We ran GGA-PBEsol on Y2Sc2Ga3N7 in No. 44 and found that its calculated energy band gap is 0.96 eV.
When a 2D form of Bi2SbAsSeTe5 in No. 6 (1-layer-thick film) is calculated with PBE+D3(BJ), the cleavage energy Ecl is 0.46 J/m^2.
When ilmenite-type CdSnO3(11-20) surface (slab thickness = 8.2 Å) is calculated with GGA-PBE (remark: doubtful: it includes the strain energy of another functional's geometry), the E_surf is 1.02 J/m^2.
When a (100) slab of SrSnP (approximately 9 Å thick, indexed in the ordered unit cell, with Bi on the outermost Sn sites) is calculated with GGA-PBE, the electron work function is 3.65 eV.
We ran EAM (force field) on η2-AlCu(100) surface in No. 12 (slab thickness = 15.7 Å) and found that its E_surf is 1.60 J/m^2.
When the (001) surface of crocoite (PbCrO4) (slab thickness = 3.5 Å) is calculated with PET-MAD-S 1.6 (machine-learned potential), the E_surf is 0.31 J/m^2.
When ZrV2 in I41/amd (under +2.4% of biaxial strain in the (001) plane) is calculated with GGA-PBEsol, the near-Fermi-level density of states (DOS, window half-width ≈ 0.4 eV) is 1.809 states/eV per atom.
When Mn3TiNb2P6 in P-31m is calculated with SevenNet-0 (machine-learned potential), the formation energy from the elements is -0.79 eV/atom.
We ran GGA-PBE on Al3GaSb4 in No. 156 (remark: doubtful: the cell and its end members may not have kept one structure) and found that its AlSb–GaSb mixing energy (P63mc endmembers as reference) is 1.379 meV/atom.
When a (110) film of NiFe (about 9 Å thick ({100} on the underlying cubic axes), with Al for the outermost Fe) is calculated with GGA-PBE (remark: doubtful), the spin polarization ratio near the Fermi energy is -37.33 %.
When cubic SrF2(110) surface (slab thickness = 8.2 Å) is calculated with GGA-PBEsol, the CBM depth below vacuum is 0.97 eV.
We ran HSE on the (100) surface of RuAl2 in I4/mmm (6.2 Å film) and found that its calculated energy band gap is 0.00 eV. In experiments on bulk RuAl2 (Fddd), the band gap is 0.3 eV (polycrystal, 95% dense, Arrhenius fit of resistivity above 500 K).
We ran GGA-PBE on GaAl5As6 in No. 25 and found that its formation energy from the elements is -0.46 eV/atom.
We ran r²SCAN+rVV10 on the (11-20) surface of ThAl2 in P6/mmm (6.6 Å film) and found that its electron work function is 4.17 eV.
We ran GGA-PBE on Ca2InN(001) surface in No. 63 (slab thickness = 5.0 Å) and found that its E_surf is 0.54 J/m^2.
When PbGe2Si3C3Sn3 in No. 8 is calculated with GGA-PBE (remark: doubtful: the cell and its end members may not have kept one structure), the GeSiCSn–PbSiCSn mixing energy (Cm endmembers as reference) is 36.97 meV/atom.